Simulation summary

Q: What does GW (G0W0@r2SCAN) give for TiSn4S8Se2 in C2/m?
A: The calculated energy band gap is 1.10 eV.

Q: What does HSE06 give for GaSb3P3As in #6?
A: The calculated energy band gap is 0.00 eV.

Task: estimate the PBEsol result for hexagonal beta-CuCNS ([11-20] axis strained uniaxially by -3%).
Answer: calculated energy band gap 1.81 eV
Experiment gives unstrained CuCNS (P63mc) a band gap of 3.6 eV.

Task: estimate the PBEsol+DMFT result for YMn2C2 in #139.
Answer: calculated energy band gap 0.00 eV

Task: estimate the HSE06 result for Mg3ZnSeS2Te in #25 (29% unlike-species pairs, Pmm2 ordering).
Answer: calculated energy band gap 2.44 eV

Task: estimate the HSE06 result for B2Al3NP4 in #160.
Answer: calculated energy band gap 0.77 eV

Q: What does HSE06 give for Cs2NaZnF6 in #225 (biaxial ε_∥ = +1%, (111) plane)?
A: The calculated energy band gap is 0.00 eV.

Q: What does PBEsol give for Ti5C2N3 in #71 (biaxial ε_∥ = -3%, (001) plane)?
A: The calculated energy band gap is 0.00 eV.

Task: estimate the DD-r2SCANH result for C28H32ZnO9 in #5 (lattice fixed to that of C28H32CdO9).
Answer: calculated energy band gap 5.37 eV

Q: What does HSEsol give for Sr2Ir4InGe3 in #115 (lattice fixed to that of Ca2Ir4InGe3)?
A: The calculated energy band gap is 0.00 eV.

Task: estimate the HSE06 result for ZnCdBi8 in #2.
Answer: calculated energy band gap 0.00 eV

Task: estimate the r2SCAN result for PbGa2Te4 in #66.
Answer: calculated energy band gap 0.99 eV

Task: estimate the HSE06 result for Ba3SrGe2O6 in #164 (biaxial ε_∥ = -1%, (10-10) plane).
Answer: calculated energy band gap 3.17 eV

Task: estimate the MS2 result for MgRh2CoC in P4/mmm.
Answer: calculated energy band gap 0.00 eV

Task: estimate the M06-HF result for TaNO in #12 (sheared by +2.25% between the [100] and [010] axes) (remark: doubtful: the k-points may have missed a band edge, or a crossing of bands).
Answer: calculated energy band gap 8.94 eV
As measured, unstrained TaNO (C2/m) has an optical gap of 2.15 eV (roughly, at an unstated temperature).

Task: estimate the HSE06 result for copper silver selenide (AgCuSe) in #194.
Answer: calculated energy band gap 0.00 eV